Compound	Space group	Case	Method	Remark	Result	measured
Ir4 Rh1(1 1 0)	No. 87	thickness t = 8.5 Å	DFT (PBEsol)	-	density of electronic states g(E) within roughly 0.2 eV on either side of the Fermi level 1.379 states/eV per atom	-
Cu1 P1 S3	No. 136	-	hybrid DFT (HSE06)	-	calculated width of the largest electronic gap close to E_F 2.343 eV; calculated HOMO-LUMO energy gap ΔE_HL 2.343 eV	band gap 2.2 eV (298 K, UV-vis diffuse reflectance)
PdAuAg4	C2/m	-	r2SCAN+SOC	doubtful: it includes the strain energy of another functional's geometry	ΔH_f -0.09 eV/atom	-
Co1 La2 O6 Pt1	No. 14	Bi substituting for Co, sublattice concentration 1/4	DFT (r2SCAN)	-	lattice parameter a 5.596 Å; cell length b 5.878 Å; c 9.775 Å; average distance from the dopant site to its 6 nearest neighbors 2.254 Å; change in average atomic volume 4.860 %	-
SrPtCu4	P-6m2	Eu substituting for Sr, 1 in 6	DFT (PBEsol)	-	energy of substitution -0.46 eV	-
La3RuSn	P21/m	-	MACE-MPA-0 (machine-learned potential)	-	V/N 29.5 A^3/atom	-
C2 Si1 Ti3	No. 194	Li substituting for Ti (6-fold site), 16.7% Li doping	hybrid DFT (HSE06)	-	density of electronic states g(E) within roughly 0.4 eV on either side of the Fermi level 0.244 states/eV per atom	-
Pt1 S3 Se7 Sn4	No. 8	-	HISS	-	calculated smallest direct gap 1.887 eV	-
RhPd4Ni4	I4/mmm	(100) surface, 7.9 Å film	HSE12	doubtful: the cells may be in different spin or electronic states, so their differences needn't come from the stated change	density of electronic states g(E) within roughly 0.2 eV on either side of the Fermi level 0.181 states/eV per atom; spin polarization near E_F 8.64 %; maximum site-projected spin moment 1.531 Bohr magnetons	-
B1 Ni2	No. 140	Sb substituting for Ni, sublattice concentration 1/16	DFT (r2SCAN)	-	density of electronic states g(E) within roughly 0.4 eV on either side of the Fermi level 0.478 states/eV per atom	-
Al2 Cu3 Ti5	No. 156	neutral Al vacancy (site 1 of 2), 40 atoms per supercell, pure elements as reference	hybrid DFT (HSE06)	doubtful: it includes the strain energy of another functional's geometry	defect formation energy 2.28 eV	-
ordered Cd0.8Hg0.2Se0.2Te0.8	No. 82	-	DFT (PBEsol)	-	bulk modulus B 44 GPa	-
Ag1 La1 O1 Se1(1 0 0)	No. 129	thickness t = 10.2 Å	DFT-LDA	doubtful: it includes the strain energy of another functional's geometry	E_surf 0.97 J/m2	-
Hf2TaSnS8	P3m1	neutral S vacancy (site 7 of 8), 48-atom cell	HSE06+D3(BJ)	-	density of electronic states g(E) within roughly 0.4 eV on either side of the Fermi level 0.205 states/eV per atom	-
P3 Pd1 Si2	No. 44	neutral interstitial Si, 30 atoms per supercell, pure elements as reference	DFT (r2SCAN)	-	defect formation energy 2.71 eV	-
Mg3V2O8	Cmce	Fe substituting for Mg (site 2 of 2), 1 in 6	hybrid DFT (HSE06)	doubtful	calculated width of the largest electronic gap close to E_F 1.975 eV	undoped Mg3V2O8 (Cmce): optical gap 3.85 eV (fundamental absorption boundary, optical absorption)
Ta2Mo2SSe7	Pm	Te substituting for Se (site 4 of 7), 1 in 14	rVV10	-	energy of substitution 0.79 eV	-
Al1 B3 Ga2 N6	No. 157	-	DFT (PBEsol)	-	total (electronic + ionic) dielectric constant 10.4	-
Mo4 Nb1 W1(1 0 0)	No. 35	thickness t = 7.9 Å	r2SCAN+SOC	-	work function 3.94 eV	-
Ti4MnCo5	P4/mmm	-	SevenNet-0 (machine-learned potential)	without LO-TO splitting	highest-frequency Γ mode without LO–TO splitting 225 cm^-1	-
N2 Sc1 Zr1	No. 123	-	rev-vdW-DF2	doubtful	density of electronic states g(E) within roughly 0.4 eV on either side of the Fermi level 0.233 states/eV per atom	-
ordered In0.25Al0.75P(0 1 0)	No. 8	thickness t = 3.9 Å	GW (G0W0@PBEsol)	-	calculated bandgap 3.68 eV	-
Co1 Fe13 Ir2	No. 123	-	DFT (r2SCAN)	-	polycrystalline longitudinal elastic wave velocity v_l 5.712 km s⁻¹; polycrystalline shear wave velocity 3.044 km s⁻¹; θ_D from the mean sound velocity 440.7 K	-
Ge1 Si7 Sn4	No. 1	Bi substituting for Sn (site 2 of 4), sublattice concentration 1/12	hybrid DFT (HSE06)	-	energy of substitution 0.95 eV	-